formula & symmetry & system & lab value & method & remark & result \\
\hline
MnNi5P & P4/mmm & - & - & PBEsol & - & a-axis length 3.553 Å; lattice parameter c 6.175 Å; volumetric mass density 8.081 g/cc; nearest-neighbor distance averaged over all atoms 2.295 Å \\
Cu2Te & Cmcm & +1% biaxial strain in the (010) plane & - & rVV10 & - & electronic DOS in a window of about ±0.2 eV centered on the Fermi energy 0.450 states/eV per atom; strain energy per atom 0.433 meV atom⁻¹; average in-plane stress (σxx + σyy)/2 (tensile > 0) 0.318 GPa \\
As₃B₂In₂P & Cm, No. 8 & biaxially strained by +1.5% in the (010) plane & - & r2SCAN & - & largest In–ligand distance in the first coordination shell 2.650 Å; (010) out-of-plane strain -0.855 % \\
Ge₂PtTi₆ & P-62m, No. 189 & - & - & HSE06 & without LO-TO splitting & highest phonon wavenumber at q = 0 (without LO–TO splitting) 317 cm⁻¹ \\
CGe₂Sn₃ & Imm2, No. 44 & at 6 GPa & - & r2SCAN & - & calculated Eg 0.0 eV \\
Ga₂SeTi₆ & Fm-3m, No. 225 & - & - & r2SCAN & doubtful: the gap is so narrow that the bands may be inverted & mh* (harmonic average over directions) 0.548 mₑ \\
LuSbY & P4/nmm, No. 129 & - & - & PBEsol & - & average volume per atom 26 Å3/atom \\
La5SbBi4 & I4/m & - & - & PBEsol & - & electronic DOS in a window of about ±0.2 eV centered on the Fermi energy 0.148 states/eV per atom \\
Ni4Sn & R-3m & - & - & TM & doubtful: it includes the strain energy of another functional's geometry & formation energy 0.3 eV atom⁻¹ \\
Cu₅Sn & C2/m, No. 12 & - & - & OFR2 & doubtful: it includes the strain energy of another functional's geometry & formation energy 0.0 eV atom⁻¹ \\
Cu7S5SeTe & R3m & at 6 GPa & - & r2SCAN & - & a-axis length 3.570 Å; lattice parameter c 66.27 Å; volumetric mass density 5.527 g/cc; nearest-neighbor distance averaged over all atoms 2.216 Å; shortest Te nearest-neighbour distance 2.499 Å; largest Te–ligand distance in the first coordination shell 2.516 Å \\
Sn₂SrTe₃ & P-3m1, No. 164 & - & - & OFR2 & - & mh* (harmonic average over directions) 0.167 mₑ \\
AuInSn & C2/m, No. 12 & - & - & PBEsol & without LO-TO splitting & highest phonon wavenumber at q = 0 (without LO–TO splitting) 147 cm⁻¹ \\
rock-salt SnSe & Fm-3m & +2.25% biaxial strain in the (111) plane & unstrained SnSe (Fm-3m): volume = 27.27 Å³/atom (diffraction) & revM06 & - & average volume per atom 28 Å3/atom \\
AsC₂Cl₄N₃ & Cmcm, No. 63 & constrained to the C₂Cl₄N₃P lattice & - & LDA & - & effective mass of electrons 1.29 mₑ \\
BCu₄Ni₂Ti₂ & I4/mmm, No. 139 & - & - & r2SCAN & - & electronic DOS in a window of about ±0.2 eV centered on the Fermi energy 1.053 states/eV per atom \\